Relaxed structures from a DFT study of interstitial B in SrBi2Ta2O9 (Cmc21)

They can include metastable forms and reference structures, such as a clean host or a free molecule. Learned potentials proposed many of the starting structures, and made any amorphous part.

A periodic cell (BBi16O72Sr8Ta16, charge +3), relaxed in r2SCAN with forces of up to 0.70 eV/Å left:
113
Lattice="0 0 -11.1166 0 11.1055 -5.5583 12.5713 -2.7764 0" pbc="T T T"
O 10.44 8.415 -15.517
O 1.682 8.379 -15.395
O 6.298 8.391 -15.169
O 8.629 4.564 -14.264
O 3.945 7.336 -14.146
O 12.55 3.953 -14.033
Ta 10.465 4.177 -14.018
Sr 12.569 6.949 -13.993
Ta 2.105 6.967 -13.997
Bi 7.581 6.894 -13.824
Bi 5.015 9.529 -13.596
Bi 5.056 3.869 -13.471
O 10.392 2.706 -12.741
O 2.113 5.474 -12.731
O 10.427 8.231 -12.738
O 1.65 2.753 -12.596
O 10.761 5.504 -12.585
O 1.719 8.299 -12.603
O 6.285 8.232 -12.416
O 6.374 2.636 -12.299
O 6.735 5.572 -12.279
O 12.527 1.653 -11.285
O 3.969 3.731 -11.33
O 12.512 7.18 -11.29
O 3.94 9.344 -11.263
Sr 12.56 -1.403 -11.198
Ta 10.568 1.365 -11.225
Ta 2.145 4.156 -11.224
Sr 12.561 4.176 -11.208
O 8.532 6.699 -11.176
Ta 10.529 6.942 -11.214
Ta 2.084 9.736 -11.211
O 8.574 1.285 -11.112
B 7.307 6.068 -11.094
Bi 7.527 -1.227 -10.773
Bi 7.929 3.396 -10.789
Bi 4.971 1.456 -10.693
Bi 4.791 7.318 -10.72
O 10.454 2.907 -9.984
O 2.122 5.641 -9.97
O 6.601 5.883 -9.955
O 10.479 8.44 -9.97
O 2.111 0.072 -9.943
O 1.672 8.402 -9.85
O 10.839 0.056 -9.822
O 1.681 2.84 -9.843
O 10.825 5.635 -9.811
O 6.205 8.489 -9.581
O 6.22 -0.008 -9.525
O 6.352 2.712 -9.541
O 3.941 1.771 -8.574
O 3.928 7.362 -8.611
O 12.561 -1.625 -8.512
O 8.588 -1.053 -8.509
O 8.596 4.404 -8.527
O 0.013 6.708 -8.532
Ta 10.444 -1.381 -8.427
Ta 2.061 1.411 -8.447
Sr 12.566 1.397 -8.402
Ta 10.45 4.179 -8.421
Ta 2.046 6.956 -8.442
Sr 12.57 6.971 -8.395
Bi 7.54 1.137 -7.908
Bi 4.969 3.922 -7.898
Bi 7.601 6.756 -7.927
Bi 5.015 9.562 -7.943
O 2.084 -0.062 -7.153
O 10.505 2.674 -7.181
O 2.122 5.488 -7.184
O 10.433 8.245 -7.195
O 1.711 2.731 -7.063
O 10.858 5.496 -7.05
O 1.71 8.288 -7.057
O 10.85 -0.066 -7.041
O 6.252 5.47 -6.876
O 6.256 2.632 -6.755
O 6.318 8.246 -6.775
O 6.202 -0.099 -6.732
O 3.961 3.806 -5.864
O 8.615 6.541 -5.765
O 12.568 7.198 -5.755
O 8.603 1.018 -5.737
Ta 10.454 1.371 -5.664
Ta 2.075 4.17 -5.662
O 0.03 4.384 -5.739
Ta 10.486 6.938 -5.659
O 3.96 9.319 -5.732
Ta 2.103 9.704 -5.657
Sr 0.008 1.417 -5.631
Sr 12.566 4.157 -5.635
Bi 4.977 7.096 -5.261
Bi 7.495 -1.281 -5.242
Bi 5.015 1.549 -5.214
Bi 7.565 4.325 -5.191
O 2.101 0.097 -4.368
O 10.493 2.854 -4.405
O 2.1 5.632 -4.387
O 10.875 0.068 -4.26
O 1.739 2.833 -4.279
O 10.895 5.625 -4.277
O 6.255 0.097 -4.005
O 6.306 2.828 -3.97
O 6.286 5.683 -4.038
O 8.592 -1.026 -3.028
Ta 10.442 -1.38 -2.905
O -0.001 1.19 -2.909
Ta 2.085 1.432 -2.851
O 3.946 1.926 -2.866
Sr 0.001 4.193 -2.887
Bi 7.553 1.139 -2.558
O 2.152 -0.061 -1.606
O 10.755 -0.045 -1.469
O 6.312 -0.088 -1.222

A periodic cell (BBi16O72Sr8Ta16, charge +1), relaxed in r2SCAN with forces of up to 0.29 eV/Å left:
113
Lattice="0 0 -11.1166 0 11.1055 -5.5583 12.5713 -2.7764 0" pbc="T T T"
O 10.5 8.422 -15.527
O 1.715 8.377 -15.41
O 6.259 8.479 -15.096
O 8.705 4.697 -14.385
O 12.567 3.92 -14.123
O 3.939 7.329 -14.052
Ta 10.516 4.191 -14.046
Ta 2.087 6.964 -13.995
Sr 0.018 9.749 -13.988
Bi 7.553 6.907 -13.68
Bi 5.057 4.039 -13.556
Bi 4.973 9.526 -13.445
O 10.514 2.631 -12.837
O 10.516 8.242 -12.764
O 2.082 5.471 -12.738
O 1.695 2.719 -12.608
O 10.909 5.48 -12.628
O 1.652 8.273 -12.614
O 6.418 5.47 -12.425
O 6.373 2.746 -12.314
O 6.298 8.214 -12.329
Bi 8.084 4.214 -11.602
O 8.648 6.545 -11.486
O 8.626 1.022 -11.395
Ta 10.494 1.367 -11.262
O 12.553 1.615 -11.291
O 3.966 3.869 -11.303
O 3.938 9.193 -11.319
Sr 0.011 1.371 -11.192
Sr 12.554 4.147 -11.18
Ta 2.105 4.152 -11.229
Ta 10.478 6.94 -11.248
Ta 2.107 9.681 -11.213
O 0 9.939 -11.245
Bi 7.52 -1.12 -10.714
Bi 5.117 1.746 -10.67
Bi 5.202 6.98 -10.746
O 2.104 0.062 -9.956
O 10.39 2.882 -10.044
O 10.412 8.415 -9.987
O 2.024 5.619 -9.942
O 10.849 0.062 -9.837
O 1.723 2.817 -9.847
O 10.737 5.592 -9.835
O 1.676 8.356 -9.819
O 6.311 0.234 -9.53
B 7.235 4.284 -9.47
O 6.372 8.306 -9.504
O 6.401 3.068 -9.31
O 6.404 5.484 -9.339
O 8.413 4.325 -8.571
Ta 10.467 -1.36 -8.45
O 8.614 -1.036 -8.522
O 0.029 1.173 -8.512
O 3.958 1.818 -8.54
O 12.427 3.917 -8.495
Ta 10.408 4.132 -8.455
Ta 2.135 6.949 -8.454
O 3.961 7.239 -8.537
Ta 2.11 1.399 -8.441
Sr 0.01 4.161 -8.431
Sr 12.526 6.906 -8.424
Bi 7.515 1.258 -7.864
Bi 7.509 6.867 -7.88
Bi 5.013 9.579 -7.94
Bi 4.884 4.035 -7.764
O 2.151 -0.11 -7.176
O 10.353 2.62 -7.235
O 2.091 5.452 -7.183
O 10.42 8.208 -7.209
O 10.694 5.456 -7.063
O 1.689 8.249 -7.073
O 10.868 -0.068 -7.047
O 1.722 2.71 -7.045
O 6.252 -0.114 -6.725
O 6.216 2.676 -6.69
O 6.192 5.551 -6.687
O 6.291 8.289 -6.741
O 12.556 1.633 -5.756
O 12.569 7.165 -5.814
O 3.938 9.345 -5.828
O 8.602 0.957 -5.675
Ta 10.456 1.363 -5.659
O 3.922 3.789 -5.671
Sr 12.563 4.167 -5.675
O 8.591 6.607 -5.65
Ta 10.452 6.937 -5.657
Ta 2.085 9.708 -5.681
Sr 12.566 -1.409 -5.65
Ta 2.045 4.159 -5.642
Bi 7.559 -1.217 -5.178
Bi 7.55 4.385 -5.192
Bi 4.996 7.147 -5.181
Bi 5.001 1.563 -5.12
O 10.468 2.875 -4.459
O 2.172 0.067 -4.405
O 2.103 5.632 -4.389
O 10.883 0.046 -4.273
O 1.66 2.813 -4.278
O 10.967 5.627 -4.306
O 6.244 0.032 -3.971
O 6.238 5.675 -3.988
O 6.309 2.877 -3.943
O 12.565 -1.677 -2.972
O 8.619 -0.996 -2.977
O 3.94 1.808 -2.956
Ta 10.476 -1.391 -2.891
Ta 2.094 1.395 -2.884
Sr 12.569 1.398 -2.859
Bi 7.55 1.164 -2.443
O 2.123 -0.091 -1.639
O 10.889 -0.103 -1.491
O 6.218 -0.049 -1.203

A periodic cell (BBi16O72Sr8Ta16, charge -1), relaxed in r2SCAN with forces of up to 0.29 eV/Å left:
113
Lattice="0 0 -11.1166 0 11.1055 -5.5583 12.5713 -2.7764 0" pbc="T T T"
O 10.393 8.434 -15.558
O 1.637 8.318 -15.412
O 6.324 8.394 -15.142
O 12.521 3.911 -14.054
O 8.611 4.6 -14.095
O 3.922 7.337 -14.127
Ta 10.453 4.174 -13.996
Ta 2.082 6.941 -14.005
Sr 12.563 6.926 -13.967
Bi 5.13 4.015 -13.621
Bi 7.557 6.824 -13.574
Bi 5.054 9.553 -13.614
O 10.418 2.641 -12.782
O 10.47 8.191 -12.787
O 2.089 5.481 -12.688
O 1.701 2.714 -12.591
O 10.84 5.454 -12.572
O 1.668 8.261 -12.607
O 6.541 2.853 -12.466
O 6.294 8.267 -12.372
O 6.27 5.544 -12.346
O 8.618 0.976 -11.36
O 3.934 9.354 -11.385
O 12.546 1.597 -11.272
O 3.978 3.789 -11.32
O 8.602 6.647 -11.348
O 12.547 7.147 -11.257
Sr 0.014 1.369 -11.18
Ta 10.466 1.371 -11.22
Ta 2.143 4.128 -11.205
Sr 12.569 4.132 -11.179
Ta 10.465 6.93 -11.221
Ta 2.092 9.671 -11.201
Bi 7.604 4.374 -10.888
Bi 7.615 -1.233 -10.846
Bi 5.124 1.542 -10.828
Bi 5.067 7.124 -10.796
O 10.41 2.878 -9.997
O 10.468 8.436 -9.999
O 1.839 -0.054 -9.907
O 2.092 5.59 -9.915
O 10.818 0.066 -9.805
O 1.75 2.815 -9.783
O 10.821 5.612 -9.818
O 1.705 8.341 -9.834
O 6.363 0.027 -9.643
O 6.442 2.951 -9.649
O 6.317 5.675 -9.588
O 6.299 8.457 -9.585
B 4.062 1.397 -8.824
O 12.49 -1.642 -8.56
O 8.593 -1.029 -8.476
O 12.546 3.922 -8.513
O 8.605 4.589 -8.492
O 3.959 7.278 -8.545
Ta 10.445 -1.379 -8.426
Sr 12.547 1.414 -8.414
Ta 10.438 4.172 -8.434
Ta 2.119 6.935 -8.421
Sr 12.568 6.92 -8.416
Ta 1.941 1.373 -8.345
Bi 5.223 4.107 -8.109
Bi 5.104 9.585 -8.051
Bi 7.596 1.195 -8.011
Bi 7.623 6.786 -7.984
O 3.842 1.946 -7.64
O 10.409 2.632 -7.236
O 10.375 8.19 -7.24
O 1.973 -0.103 -7.123
O 2.098 5.485 -7.123
O 1.706 8.27 -7.061
O 10.856 -0.094 -7.018
O 1.51 2.798 -6.984
O 10.833 5.443 -7.028
O 6.247 -0.042 -6.837
O 6.387 2.752 -6.822
O 6.316 5.499 -6.812
O 6.301 8.246 -6.792
O 8.605 0.978 -5.786
O 8.6 6.562 -5.801
O 12.488 7.151 -5.823
Ta 10.477 1.386 -5.654
O 12.489 1.687 -5.675
Ta 10.475 6.937 -5.662
Sr 12.544 -1.419 -5.585
O 3.944 3.84 -5.605
Ta 2.112 4.129 -5.648
Sr 12.56 4.16 -5.644
O 3.941 9.367 -5.645
Ta 2.087 9.707 -5.636
Bi 5.062 1.64 -5.293
Bi 7.567 -1.165 -5.243
Bi 7.602 4.379 -5.221
Bi 5.024 7.152 -5.232
O 10.346 2.901 -4.433
O 2.11 0.03 -4.349
O 1.662 2.795 -4.256
O 2.032 5.587 -4.333
O 10.847 5.623 -4.258
O 10.858 0.081 -4.246
O 6.362 2.878 -4.053
O 6.276 0.102 -4.04
O 6.276 5.644 -4.016
O 8.63 -1.022 -3.066
O 3.957 1.779 -2.989
O 12.55 -1.658 -2.938
Ta 10.478 -1.388 -2.883
Ta 2.131 1.395 -2.874
Sr 0.014 4.165 -2.845
Bi 7.63 1.231 -2.509
O 2.112 -0.067 -1.574
O 10.854 -0.104 -1.469
O 6.439 -0.174 -1.35

A periodic cell (BBi16O72Sr8Ta16, charge -1, atomic moments summing to 1.5 μB), relaxed in r2SCAN with forces of up to 0.28 eV/Å left:
113
Lattice="0 0 -11.1166 0 11.1055 -5.5583 12.5713 -2.7764 0" pbc="T T T"
O 10.432 8.41 -15.515
O 1.668 8.35 -15.424
O 6.384 8.392 -15.178
O 3.932 7.259 -14.156
O 12.526 3.933 -14.091
O 8.609 4.574 -14.08
Ta 10.46 4.181 -14.005
Sr 12.553 6.94 -13.995
Ta 2.095 6.954 -14.031
Bi 5.066 3.987 -13.558
Bi 5.051 9.688 -13.632
Bi 7.556 6.823 -13.528
O 10.471 2.68 -12.755
O 2.063 5.508 -12.698
O 10.489 8.233 -12.749
O 1.688 2.735 -12.612
O 10.864 5.49 -12.606
O 1.684 8.293 -12.638
O 6.45 2.797 -12.413
O 6.247 5.527 -12.326
O 6.366 8.268 -12.294
O 8.634 1.008 -11.392
O 3.962 3.798 -11.368
O 3.945 9.441 -11.428
O 8.612 6.566 -11.348
Sr 12.567 -1.41 -11.223
Ta 10.472 1.375 -11.235
Ta 2.128 4.16 -11.24
O 0.001 4.379 -11.249
Sr 0.001 6.93 -11.197
Ta 10.46 6.923 -11.221
O 12.539 7.132 -11.226
Ta 2.095 9.698 -11.235
Bi 7.619 -1.287 -10.877
Bi 5.019 1.435 -10.771
Bi 7.505 4.301 -10.817
Bi 5.088 7.131 -10.828
O 10.432 2.852 -9.972
O 10.443 8.414 -9.97
O 1.906 0.016 -9.931
O 2.113 5.595 -9.918
O 1.729 8.345 -9.858
O 10.832 0.043 -9.835
O 1.804 2.813 -9.801
O 10.822 5.593 -9.832
O 6.419 0.035 -9.678
O 6.261 2.868 -9.574
O 6.259 5.645 -9.573
O 6.31 8.441 -9.568
O 12.532 -1.619 -8.561
B 4.205 1.016 -8.576
O 8.599 -1.015 -8.462
O 12.552 3.941 -8.517
O 8.588 4.538 -8.513
O 3.965 7.288 -8.519
Ta 10.426 -1.362 -8.432
Ta 1.939 1.407 -8.407
Sr 12.537 1.437 -8.444
Ta 10.436 4.179 -8.447
Sr 12.569 6.927 -8.44
Ta 2.131 6.958 -8.444
Bi 5.095 9.566 -8.053
Bi 7.592 1.238 -8.004
Bi 5.115 4.093 -7.993
Bi 7.595 6.767 -7.982
O 3.856 1.908 -7.633
O 10.423 2.664 -7.216
O 10.418 8.243 -7.199
O 10.885 -0.065 -7.051
O 1.892 -0.044 -7.104
O 2.08 5.499 -7.138
O 10.832 5.477 -7.057
O 1.722 8.301 -7.073
O 1.51 2.798 -7.027
O 6.295 -0.05 -6.817
O 6.363 2.745 -6.785
O 6.301 5.492 -6.778
O 6.316 8.244 -6.804
O 8.615 0.987 -5.813
O 8.608 6.579 -5.823
O 12.508 7.156 -5.8
Ta 10.477 1.393 -5.665
O 12.496 1.697 -5.688
O 3.93 3.854 -5.684
Ta 2.09 4.141 -5.675
Sr 12.565 4.181 -5.665
Ta 10.475 6.942 -5.672
O 3.962 9.432 -5.662
Ta 2.112 9.72 -5.662
Sr 12.537 -1.43 -5.617
Bi 7.571 -1.196 -5.252
Bi 5.047 1.61 -5.251
Bi 7.595 4.354 -5.18
Bi 5.062 7.128 -5.19
O 2.114 0.035 -4.351
O 10.352 2.873 -4.41
O 2.027 5.59 -4.351
O 10.864 0.06 -4.276
O 1.661 2.801 -4.288
O 10.836 5.61 -4.282
O 6.274 0.086 -4.038
O 6.337 2.875 -4.027
O 6.283 5.644 -4.003
O 12.562 -1.652 -2.957
O 8.634 -1.003 -3.018
O 3.943 1.793 -3
Ta 10.47 -1.372 -2.895
Ta 2.107 1.404 -2.896
Sr 0.008 4.186 -2.88
Bi 7.599 1.235 -2.468
O 2.103 -0.042 -1.581
O 10.889 -0.063 -1.5
O 6.415 -0.187 -1.336

A periodic cell (BBi16O72Sr8Ta16, atomic moments summing to 0.7 μB), relaxed in r2SCAN with forces of up to 0.45 eV/Å left:
113
Lattice="0 0 -11.1166 0 11.1055 -5.5583 12.5713 -2.7764 0" pbc="T T T"
O 10.409 8.423 -15.532
O 1.665 8.349 -15.412
O 6.343 8.414 -15.141
O 12.538 3.924 -14.084
O 8.61 4.569 -14.078
O 3.935 7.345 -14.123
Ta 10.461 4.174 -13.999
Sr 12.549 6.918 -13.978
Ta 2.087 6.956 -14.015
Bi 5.092 4.018 -13.58
Bi 5.068 9.533 -13.595
Bi 7.565 6.782 -13.537
O 10.469 2.661 -12.761
O 10.451 8.214 -12.768
O 2.093 5.474 -12.719
O 1.694 2.712 -12.602
O 10.854 5.473 -12.594
O 1.668 8.258 -12.613
O 6.446 2.765 -12.417
O 6.305 8.253 -12.357
O 6.268 5.505 -12.325
O 8.632 0.991 -11.369
O 3.972 3.776 -11.372
O 3.933 9.345 -11.389
O 8.603 6.58 -11.33
O 12.544 7.156 -11.261
Sr 0 1.373 -11.216
Ta 10.473 1.37 -11.226
Ta 2.14 4.147 -11.23
Sr 12.566 4.137 -11.189
O 0.004 4.363 -11.249
Ta 10.46 6.925 -11.223
Ta 2.087 9.688 -11.221
Bi 7.603 -1.23 -10.851
Bi 5.117 1.486 -10.923
Bi 7.541 4.345 -10.8
Bi 5.044 7.136 -10.777
O 10.437 2.859 -9.978
O 10.446 8.422 -9.982
O 1.913 0.006 -9.937
O 2.126 5.608 -9.94
O 10.83 0.043 -9.819
O 1.8 2.812 -9.785
O 10.833 5.602 -9.828
O 1.704 8.356 -9.843
O 6.381 0.067 -9.672
O 6.283 2.895 -9.61
O 6.301 8.448 -9.584
O 6.275 5.654 -9.539
B 4.186 1.278 -8.714
O 12.514 -1.644 -8.549
O 8.578 -1.017 -8.483
O 12.561 3.929 -8.519
O 8.595 4.556 -8.52
O 3.959 7.312 -8.546
Ta 10.407 -1.37 -8.43
Ta 1.882 1.388 -8.387
Sr 12.54 1.429 -8.428
Ta 10.441 4.18 -8.442
Ta 2.11 6.949 -8.438
Sr 12.566 6.93 -8.424
Bi 7.56 1.236 -8.008
Bi 5.154 4.154 -8.017
Bi 7.611 6.808 -7.974
Bi 5.085 9.567 -8.04
O 3.877 1.8 -7.599
O 1.97 -0.111 -7.166
O 10.429 2.656 -7.221
O 2.101 5.475 -7.16
O 10.4 8.219 -7.217
O 1.71 8.274 -7.059
O 10.864 -0.081 -7.04
O 1.535 2.774 -7.014
O 10.833 5.464 -7.046
O 6.259 -0.046 -6.83
O 6.363 2.77 -6.797
O 6.308 5.521 -6.781
O 6.317 8.264 -6.795
O 8.608 0.99 -5.791
O 8.604 6.574 -5.81
O 12.506 7.157 -5.797
Ta 10.473 1.389 -5.664
O 12.511 1.679 -5.69
O 3.942 3.84 -5.682
Ta 2.099 4.146 -5.664
Ta 10.475 6.941 -5.665
O 3.954 9.386 -5.696
Ta 2.1 9.714 -5.657
Sr 12.534 -1.414 -5.59
Sr 12.561 4.168 -5.649
Bi 7.559 -1.164 -5.245
Bi 5.061 1.633 -5.232
Bi 7.596 4.373 -5.192
Bi 5.046 7.153 -5.208
O 2.116 0.052 -4.381
O 10.367 2.881 -4.418
O 2.064 5.609 -4.366
O 10.855 0.068 -4.266
O 1.679 2.807 -4.273
O 10.834 5.612 -4.272
O 6.287 0.101 -4.026
O 6.362 2.887 -4.015
O 6.281 5.654 -4.001
O 12.556 -1.649 -2.953
O 8.622 -1.005 -3.026
O 3.959 1.778 -2.974
Ta 10.47 -1.378 -2.889
Ta 2.12 1.402 -2.888
Sr 0.01 4.172 -2.861
Bi 7.624 1.229 -2.506
O 2.106 -0.075 -1.605
O 10.871 -0.081 -1.487
O 6.381 -0.121 -1.317

A periodic cell (BBi16O72Sr8Ta16, charge +2, atomic moments summing to 0.8 μB), relaxed in r2SCAN with forces of up to 0.28 eV/Å left:
113
Lattice="0 0 -11.1166 0 11.1055 -5.5583 12.5713 -2.7764 0" pbc="T T T"
O 10.502 8.423 -15.529
O 1.708 8.366 -15.411
O 6.248 8.492 -15.094
O 8.66 4.61 -14.174
O 12.567 3.906 -14.115
Ta 10.548 4.178 -14.059
O 3.948 7.333 -14.061
Ta 2.103 6.963 -13.995
Sr 0.013 9.745 -13.999
Bi 7.532 6.949 -13.695
Bi 5.029 4.036 -13.56
Bi 4.973 9.562 -13.472
O 10.454 2.664 -12.805
O 10.524 8.236 -12.767
O 2.089 5.473 -12.737
O 1.697 2.715 -12.614
O 10.905 5.463 -12.621
O 1.654 8.272 -12.622
O 6.399 5.487 -12.439
O 6.391 2.77 -12.337
O 6.287 8.237 -12.342
Bi 8.051 4.278 -11.658
O 8.651 6.536 -11.506
O 8.622 1.002 -11.387
Ta 10.489 1.362 -11.253
O 12.549 1.611 -11.313
O 3.966 3.851 -11.323
Ta 10.487 6.934 -11.253
O 3.937 9.155 -11.303
O 0.004 9.933 -11.254
Sr 0.012 1.367 -11.197
Ta 2.107 4.147 -11.232
Sr 12.563 4.137 -11.195
Ta 2.1 9.678 -11.216
Bi 5.141 7.07 -10.764
Bi 7.532 -1.11 -10.716
Bi 5.129 1.741 -10.69
O 2.104 0.055 -9.952
O 10.415 2.863 -10.023
O 10.414 8.409 -9.992
O 1.724 2.813 -9.852
O 2.022 5.614 -9.942
O 10.855 0.053 -9.839
O 10.744 5.588 -9.837
O 1.668 8.346 -9.825
O 6.307 0.227 -9.524
O 6.361 8.323 -9.506
O 6.473 3.059 -9.358
O 6.454 5.479 -9.361
B 7.216 4.285 -9.31
O 3.967 1.826 -8.551
O 8.431 4.314 -8.596
O 3.968 7.254 -8.55
Ta 10.473 -1.365 -8.45
O 8.617 -1.037 -8.52
O 0.036 1.169 -8.508
O 12.435 3.915 -8.482
Ta 10.458 4.127 -8.461
Ta 2.144 6.949 -8.457
Ta 2.115 1.398 -8.443
Sr 0.016 4.15 -8.438
Sr 12.533 6.913 -8.423
Bi 7.533 1.242 -7.864
Bi 7.514 6.892 -7.868
Bi 5.003 9.592 -7.935
Bi 4.846 4.022 -7.722
O 2.171 -0.112 -7.173
O 10.356 2.628 -7.227
O 2.104 5.452 -7.189
O 10.42 8.209 -7.214
O 10.687 5.457 -7.063
O 1.693 8.247 -7.077
O 10.87 -0.066 -7.05
O 1.728 2.71 -7.05
O 6.248 -0.104 -6.722
O 6.24 2.693 -6.696
O 6.214 5.526 -6.694
O 6.28 8.292 -6.741
O 12.561 1.639 -5.76
O 12.56 7.146 -5.795
O 3.937 9.342 -5.818
O 8.601 0.957 -5.681
Sr 0.001 1.363 -5.656
Ta 10.451 1.357 -5.667
O 3.923 3.802 -5.698
Sr 12.563 4.178 -5.676
Ta 10.439 6.946 -5.667
Ta 2.083 9.704 -5.679
Ta 2.028 4.162 -5.642
O 8.578 6.629 -5.645
Bi 7.565 -1.225 -5.181
Bi 7.527 4.379 -5.166
Bi 4.983 7.157 -5.178
Bi 5.009 1.55 -5.124
O 10.46 2.872 -4.457
O 2.171 0.054 -4.401
O 2.104 5.629 -4.389
O 10.886 0.047 -4.279
O 1.67 2.811 -4.282
O 10.905 5.616 -4.301
O 6.25 0.036 -3.973
O 6.295 2.883 -3.956
O 6.24 5.69 -3.986
O 12.564 -1.672 -2.977
O 8.618 -0.997 -2.986
O 3.946 1.794 -2.955
Ta 10.481 -1.389 -2.899
Ta 2.098 1.391 -2.885
Sr 0.002 4.161 -2.853
Bi 7.565 1.151 -2.449
O 2.108 -0.094 -1.634
O 10.88 -0.095 -1.501
O 6.219 -0.037 -1.202

A periodic cell (BBi16O72Sr8Ta16, charge +3), relaxed in r2SCAN with forces of up to 0.44 eV/Å left:
113
Lattice="0 0 -11.1166 0 11.1055 -5.5583 12.5713 -2.7764 0" pbc="T T T"
O 10.48 8.396 -15.5
O 1.7 8.356 -15.405
O 6.222 8.506 -15.121
O 12.552 3.907 -14.094
O 3.957 7.34 -14.085
Ta 10.569 4.168 -14.031
Ta 2.118 6.97 -13.991
Sr 0.002 9.745 -14.014
O 8.627 4.523 -13.84
Bi 7.48 7.013 -13.761
Bi 4.99 4.028 -13.589
Bi 4.976 9.626 -13.521
O 10.456 2.698 -12.721
O 2.098 5.477 -12.734
O 10.576 8.255 -12.74
O 1.702 2.71 -12.614
O 10.929 5.475 -12.598
O 1.658 8.271 -12.621
O 6.331 5.55 -12.499
O 6.389 2.803 -12.372
O 6.272 8.28 -12.387
Bi 7.981 4.424 -11.746
O 8.649 6.596 -11.568
O 8.622 0.987 -11.382
O 3.972 3.823 -11.351
O 12.564 1.597 -11.296
Ta 10.492 6.941 -11.254
O 3.943 9.152 -11.304
Sr 0.012 1.361 -11.196
Ta 10.486 1.354 -11.236
Ta 2.111 4.146 -11.229
Sr 0.006 6.904 -11.19
Ta 2.086 9.682 -11.209
O 0.016 9.924 -11.209
Bi 5.066 7.185 -10.831
Bi 7.539 -1.105 -10.743
Bi 5.155 1.74 -10.736
O 10.446 2.81 -9.951
O 10.409 8.392 -9.968
O 2.119 0.047 -9.94
O 2.054 5.611 -9.938
O 10.858 0.025 -9.838
O 1.747 2.81 -9.847
O 10.69 5.567 -9.835
O 1.687 8.34 -9.82
O 6.303 0.203 -9.524
O 6.667 5.396 -9.525
O 6.345 8.334 -9.536
O 6.575 3.001 -9.401
B 7.25 4.202 -9.134
O 8.609 -1.049 -8.503
O 0.046 1.174 -8.514
O 3.982 1.83 -8.525
O 12.462 3.929 -8.484
O 8.455 4.205 -8.473
Ta 2.159 6.952 -8.451
O 3.984 7.275 -8.547
Ta 10.471 -1.365 -8.445
Ta 2.11 1.395 -8.442
Sr 0.015 4.147 -8.443
Ta 10.502 4.119 -8.445
Sr 12.534 6.911 -8.416
Bi 7.552 1.213 -7.885
Bi 7.527 6.917 -7.908
Bi 4.997 9.595 -7.947
Bi 4.758 3.967 -7.734
O 2.161 -0.113 -7.163
O 10.421 2.656 -7.161
O 2.126 5.445 -7.192
O 10.436 8.229 -7.192
O 10.712 5.471 -7.06
O 1.695 8.242 -7.066
O 10.862 -0.054 -7.048
O 1.728 2.712 -7.05
O 6.219 5.499 -6.799
O 6.282 8.297 -6.766
O 6.236 -0.08 -6.727
O 6.25 2.73 -6.708
O 3.937 9.34 -5.811
Sr 12.57 -1.415 -5.657
O 8.598 0.966 -5.674
Ta 10.446 1.357 -5.652
O 3.924 3.8 -5.731
Sr 12.545 4.186 -5.665
O 0.002 4.418 -5.732
O 8.552 6.658 -5.722
Ta 10.416 6.95 -5.672
O 12.544 7.121 -5.745
Ta 2.078 9.699 -5.671
Ta 2.006 4.167 -5.634
Bi 7.424 4.352 -5.286
Bi 7.568 -1.215 -5.183
Bi 4.95 7.18 -5.208
Bi 4.994 1.531 -5.127
O 2.195 0.049 -4.394
O 10.426 2.84 -4.385
O 2.108 5.627 -4.381
O 10.899 0.036 -4.279
O 1.691 2.805 -4.277
O 10.784 5.587 -4.279
O 6.235 5.697 -4.051
O 6.249 0.042 -3.973
O 6.273 2.89 -3.991
O 8.617 -0.994 -2.994
O -0.001 1.103 -2.984
O 3.954 1.785 -2.953
Ta 10.487 -1.382 -2.898
Ta 2.095 1.387 -2.878
Sr 0.008 4.154 -2.841
Bi 7.569 1.157 -2.466
O 2.085 -0.1 -1.62
O 10.883 -0.082 -1.504
O 6.219 -0.016 -1.2
